First-principles data

| Compound | Symmetry | Case | Theory | Volume [Å³ per atom] | experiment |
|---|---|---|---|---|---|
| Ca4SeTe3 | Cmmm | -3% uniaxial strain along [010] | SevenNet-l3i5 (machine-learned potential) | 30.6 | - |
| YAgSeTe | R-3m | - | PBEsol | 26.1 | - |
| NbAlN2 | P3m1 | - | PBEsol | 11.9 | - |
| 1T-PdSe2 | - | under uniaxial strain of -1% in the [0001] direction | PBEsol | 19.1 | unstrained PdSe2 (Pbca): volume = 21.20 Å³/atom (diffraction) |